RhCu5 (Cmmm), neutral Rh vacancy, 36-atom cell, Cu-rich
functional: PBEsol
ΔEf: 1.29 eV

Y4InS2 (P21/m), neutral S(i) defect, 28 atoms/cell
functional: HISS
average DOS within approximately ±0.4 eV of the Fermi level: 0.440 states/eV per atom

thortveitite-type Ca2As2O7 (C2/m), Sn substituting for As, 1 in 6
functional: TASK
total spin moment per cell: 1 μ_B
largest single-site spin moment (m_max): 0.742 μ_B

Rb2MnF5 (P4/mmm)
functional: PBEsol
largest single-site spin moment (m_max): 3.279 μ_B
lab value: ordered moment = 3.3 μB (for Mn, neutron powder diffraction)

Zr2Ti6Si7Ge (Cm), neutral V(Si) defect (site 3 of 5), 32 atoms/cell
functional: r2SCAN
average outward displacement of the defect's nearest neighbors: -0.011 Å
maximum host-atom displacement: 0.117 Å

HfSi2C3 (P3m1)
functional: r2SCAN
unit-cell edge length a: 3.226 Å
unit-cell edge length c: 16.15 Å

In2Al4P3Sb3 (P3m1), Si(In) defect (next to 3 P and 1 Sb), on 1 of 8 sublattice sites
functional: r²SCAN0
remark: doubtful
total spin moment per cell: 0.000 μ_B
largest single-site spin moment (m_max): 0.002 μ_B

Ba2NiP (R3m)
functional: r2SCAN
average DOS within approximately ±0.2 eV of the Fermi level: 0.633 states/eV per atom
mean Fermi velocity ⟨vF⟩: 3.659 10⁵ m/s

MgCd2Y3PtCu2 (Amm2)
functional: PBEsol
enthalpy of formation: -0.46 eV atom⁻¹

In6Ga (C2/m), Mg(In) defect (next to 2 Ga and 10 In), on 1 of 24 sublattice sites
functional: HISS
average DOS within approximately ±0.4 eV of the Fermi level: 0.332 states/eV per atom

Pt2PdGe4 (R-3m), (11-20) surface, 7.9 Å film
functional: r²SCAN+SOC
remark: doubtful: it includes the strain energy of another functional's geometry
surface energy: 0.99 J/m2

HfZr3SeTe7 (Pm), neutral V(Te) defect (site 4 of 7), 24 atoms/cell
functional: r²SCAN+D3(BJ)
average outward displacement of the defect's nearest neighbors: 0.045 Å
maximum host-atom displacement: 0.071 Å

Mn4Co3Ni (I4/mmm), (100) surface, 8.0 Å film
functional: HSE12
work function: 4.07 eV

CaLa2Ag6 (P6/mmm), neutral Ag(i) defect, 27-atom cell, μi = μi(pure element)
functional: r2SCAN
ΔEf: 0.27 eV

Ni3Cu3Al2 (R3m), Ag substituting for Cu (next to 4 Al, 1 Cu and 3 Ni), 1 in 12
functional: HSE06
remark: doubtful: it includes the strain energy of another functional's geometry
ΔE_sub: 0.82 eV

CaGa2Al2(100) slab (P4/nmm), film thickness 8.6 Å
functional: rVV10
work function: 4.05 eV